| compound | symmetry | observed | theory | remark | lattice constant b [Å] |
|---|---|---|---|---|---|
| orthorhombic C2H2N2O | Pnma, no. 62 | a = 8.519, b = 5.427, c = 7.235 Å (single crystal, 293 K, single-crystal X-ray diffraction, on the paper's own axes) | HSE06+D3 | doubtful: two programs disagree under rVV10 | 5.351 |